DFT results

[PBE+D3(BJ)] GaIn3S2Se2 in No. 156: cell length a = 3.879 angstrom, lattice constant c = 16.26 angstrom, theoretical density = 4.986 g/cm3, mean nearest-neighbor separation = 2.550 angstrom, shortest center-to-vertex distance in the In coordination polyhedron = 2.533 angstrom, longest In bond length in the first coordination shell = 2.781 angstrom
[rev-vdW-DF2] W2NCl8 in P-1, -1% biaxial strain in the (001) plane: cell length a = 6.160 angstrom, unit-cell parameter b = 6.222 angstrom, lattice constant c = 6.993 angstrom, theoretical density = 4.208 g/cm3, mean nearest-neighbor separation = 2.190 angstrom, shortest center-to-vertex distance in the Cl coordination polyhedron = 2.271 angstrom
[DFT (PBEsol)] AsCaIMg in No. 25: cell length a = 4.498 angstrom, unit-cell parameter b = 4.709 angstrom, lattice constant c = 6.751 angstrom, theoretical density = 3.091 g/cm3, mean nearest-neighbor separation = 2.719 angstrom, shortest center-to-vertex distance in the Ca coordination polyhedron = 2.783 angstrom
[DFT (PBE)] Si2TiZr in No. 47, under 3 GPa pressure: cell length a = 3.770 angstrom, unit-cell parameter b = 3.860 angstrom, lattice constant c = 4.392 angstrom, theoretical density = 5.072 g/cm3, mean nearest-neighbor separation = 2.698 angstrom, shortest center-to-vertex distance in the Si coordination polyhedron = 2.698 angstrom
[DFT (PBE)] ThCr2Si2-type As2BaNi2, under 1.5 GPa pressure: cell length a = 4.131 angstrom, lattice constant c = 11.75 angstrom, theoretical density = 6.702 g/cm3, mean nearest-neighbor separation = 2.573 angstrom, shortest center-to-vertex distance in the As coordination polyhedron = 2.359 angstrom, longest As bond length in the first coordination shell = 2.359 angstrom; vs measured: As2BaNi2 (I4/mmm) at ambient pressure: a = 4.144, c = 11.633 Å (powder XRD)
[DFT (r2SCAN)] GeSb2Se2Te2 in Imm2, at 2 GPa: cell length a = 5.733 angstrom, unit-cell parameter b = 5.949 angstrom, lattice constant c = 11.75 angstrom, theoretical density = 6.043 g/cm3, mean nearest-neighbor separation = 2.686 angstrom, shortest center-to-vertex distance in the Se coordination polyhedron = 2.421 angstrom
[DFT (r2SCAN)] CsCl-type LaZn in No. 221: cell length a = 3.752 angstrom, theoretical density = 6.421 g/cm3, mean nearest-neighbor separation = 3.250 angstrom; vs measured: a = 3.76 Å (diffraction)
[DFT (PBE)] HfNiSi in No. 62: cell length a = 6.420 angstrom, unit-cell parameter b = 3.788 angstrom, lattice constant c = 7.227 angstrom
[DFT-LDA] B4NbRe in No. 187: cell length a = 2.995 angstrom, lattice constant c = 14.04 angstrom, theoretical density = 9.812 g/cm3, mean nearest-neighbor separation = 1.918 angstrom
[PBE+U] O6Si2TlV in No. 15: cell length a = 10.02 angstrom, unit-cell parameter b = 9.335 angstrom, lattice constant c = 5.475 angstrom, angle β between the conventional lattice vectors a and c = 103.5 degrees
[DFT (PBEsol)] Co2NiSi6 in P-3m1, at 2 GPa: cell length a = 3.745 angstrom, lattice constant c = 9.231 angstrom, theoretical density = 5.111 g/cm3, mean nearest-neighbor separation = 2.277 angstrom, shortest center-to-vertex distance in the Co coordination polyhedron = 2.258 angstrom, longest Co bond length in the first coordination shell = 2.305 angstrom
[DFT (PBE)] K3SbSe4 in No. 161: cell length a = 11.78 angstrom, lattice constant c = 13.65 angstrom, theoretical density = 3.369 g/cm3, mean nearest-neighbor separation = 2.824 angstrom; vs measured: a = 11.375, c = 13.596 Å (diffraction)
[DFT (PBE)] wurtzite GaAs in P63mc, +1.5% biaxial strain in the (0001) plane: cell length a = 4.112 angstrom, lattice constant c = 6.645 angstrom, theoretical density = 4.936 g/cm3, mean nearest-neighbor separation = 2.502 angstrom, shortest center-to-vertex distance in the Ga coordination polyhedron = 2.502 angstrom, longest Ga bond length in the first coordination shell = 2.512 angstrom; vs measured: unstrained GaAs (P63mc): a = 3.989, c = 6.564 Å (powder); unstrained GaAs (cubic, F-43m): density 5.32 g/cm³ (298 K)
[DFT (PBE)] CdZnSeTe in I-4m2: cell length a = 8.725 angstrom, lattice constant c = 12.48 angstrom, theoretical density = 5.374 g/cm3, mean nearest-neighbor separation = 2.619 angstrom
[DFT (PBEsol)] HfO4Ti in No. 123: cell length a = 3.472 angstrom, lattice constant c = 4.910 angstrom, theoretical density = 8.144 g/cm3, mean nearest-neighbor separation = 2.112 angstrom; vs measured: HfO4Ti (Pbcn): density 7.21 g/cm³
[DFT (PBE)] CdGeN2 in No. 156, +1% biaxial strain parallel to (0001): cell length a = 3.360 angstrom, lattice constant c = 5.794 angstrom, theoretical density = 6.245 g/cm3, mean nearest-neighbor separation = 1.956 angstrom, perpendicular strain ε⊥ along the (0001) normal = -0.532 %
[DFT (r2SCAN)] CdNSbSi in No. 156, under 0.5 GPa pressure: cell length a = 3.872 angstrom, lattice constant c = 6.494 angstrom, theoretical density = 5.441 g/cm3, mean nearest-neighbor separation = 2.072 angstrom, shortest center-to-vertex distance in the Sb coordination polyhedron = 2.572 angstrom, longest Sb bond length in the first coordination shell = 2.876 angstrom
[DFT (PBEsol)] Li2TaNbO6 in R-3: cell length a = 5.162 angstrom, lattice constant c = 13.72 angstrom, theoretical density = 6.037 g/cm3, mean nearest-neighbor separation = 1.982 angstrom
[DFT (PBEsol)] LuVIn in Fmm2, -0.75% biaxial strain in the (010) plane: cell length a = 4.778 angstrom, unit-cell parameter b = 4.852 angstrom, lattice constant c = 10.55 angstrom, theoretical density = 9.253 g/cm3, mean nearest-neighbor separation = 2.871 angstrom, shortest center-to-vertex distance in the Lu coordination polyhedron = 2.938 angstrom
[DFT (PBEsol)] O12SeTe3 in No. 83, under 2.5 GPa pressure: cell length a = 5.119 angstrom, lattice constant c = 7.462 angstrom, theoretical density = 5.552 g/cm3, mean nearest-neighbor separation = 1.852 angstrom, shortest center-to-vertex distance in the Te coordination polyhedron = 1.865 angstrom, longest Te bond length in the first coordination shell = 1.951 angstrom
[DFT (PBE)] AlGaIn2O6 in No. 8: cell length a = 12.62 angstrom, unit-cell parameter b = 3.238 angstrom, lattice constant c = 6.030 angstrom, theoretical density = 5.749 g/cm3, mean nearest-neighbor separation = 1.932 angstrom, angle β between the conventional lattice vectors a and c = 98.16 degrees
[DFT (PBE)] PbSe2Zn, 2D form: cell length a = 4.099 angstrom, mean nearest-neighbor separation = 2.613 angstrom, thickness d from the bottommost to the topmost atom = 5.089 angstrom, shortest center-to-vertex distance in the Se coordination polyhedron = 2.409 angstrom, longest Se bond length in the first coordination shell = 2.817 angstrom
[DFT (PBEsol)] Na3As in P63/mmc: cell length a = 5.043 angstrom, lattice constant c = 8.980 angstrom, theoretical density = 2.417 g/cm3, mean nearest-neighbor separation = 2.938 angstrom; vs measured: a = 5.1 Å (hP8), density 2.328 g/cm³ (hexagonal)
[DFT-LDA] Cd2Hg2SSeTe2 in No. 25, +1% biaxial strain parallel to (001): cell length a = 4.425 angstrom, unit-cell parameter b = 17.73 angstrom, lattice constant c = 6.062 angstrom, theoretical density = 6.929 g/cm3, mean nearest-neighbor separation = 2.633 angstrom, shortest center-to-vertex distance in the Hg coordination polyhedron = 2.591 angstrom
[DFT (PBE)] TaW in No. 65, uniaxial [001] strain of -0.75%: cell length a = 3.249 angstrom, unit-cell parameter b = 4.628 angstrom, lattice constant c = 4.521 angstrom, theoretical density = 17.82 g/cm3, mean nearest-neighbor separation = 2.784 angstrom, shortest center-to-vertex distance in the Ta coordination polyhedron = 2.784 angstrom
[PBE+D3(BJ)] TaGaF5 in Immm: cell length a = 3.795 angstrom, theoretical density = 3.993 g/cm3, mean nearest-neighbor separation = 1.982 angstrom
[DFT (PBE)] Sr2TiRuO6 in P4/mbm, +1% biaxial strain in the (001) plane: cell length a = 5.606 angstrom, lattice constant c = 7.925 angstrom, theoretical density = 5.603 g/cm3, mean nearest-neighbor separation = 2.109 angstrom, shortest center-to-vertex distance in the Ru coordination polyhedron = 2.008 angstrom, longest Ru bond length in the first coordination shell = 2.012 angstrom
[DFT (PBEsol)] Ag5Cl4Br in C2/m, -3% biaxial strain in the (001) plane: cell length a = 12.47 angstrom, unit-cell parameter b = 3.776 angstrom, lattice constant c = 9.972 angstrom, theoretical density = 6.202 g/cm3, mean nearest-neighbor separation = 2.692 angstrom, shortest center-to-vertex distance in the Br coordination polyhedron = 2.781 angstrom
[DFT (PBE)] Heusler MnNi2Sn in No. 225: cell length a = 6.058 angstrom, theoretical density = 8.693 g/cm3, mean nearest-neighbor separation = 2.623 angstrom; vs measured: a = 6.05 Å (L2_1 Heusler, 300 K, powder XRD)
[DFT (PBEsol)] HgMgSe2 in No. 6, -0.5% biaxial strain parallel to (001): cell length a = 5.967 angstrom, unit-cell parameter b = 4.278 angstrom, lattice constant c = 12.87 angstrom, theoretical density = 5.806 g/cm3, mean nearest-neighbor separation = 2.588 angstrom, shortest center-to-vertex distance in the Mg coordination polyhedron = 2.565 angstrom
[DFT (PBEsol)] Cu2CdSnTe4 in I-42m, +1.2% biaxial strain in the (001) plane: cell length a = 6.264 angstrom, lattice constant c = 12.06 angstrom, theoretical density = 6.094 g/cm3, mean nearest-neighbor separation = 2.624 angstrom, shortest center-to-vertex distance in the Cd coordination polyhedron = 2.815 angstrom, longest Cd bond length in the first coordination shell = 2.815 angstrom; vs measured: unstrained Cu2CdSnTe4 (tetragonal, I-42m): a = 6.198, c = 12.256 Å, density 6.1318 g/cm³ (calculated from lattice parameters, X-ray diffraction)
[DFT (PBE)] NiRu in No. 166: cell length a = 2.620 angstrom, lattice constant c = 12.62 angstrom, theoretical density = 10.62 g/cm3, mean nearest-neighbor separation = 2.590 angstrom, shortest center-to-vertex distance in the Ru coordination polyhedron = 2.590 angstrom, longest Ru bond length in the first coordination shell = 2.620 angstrom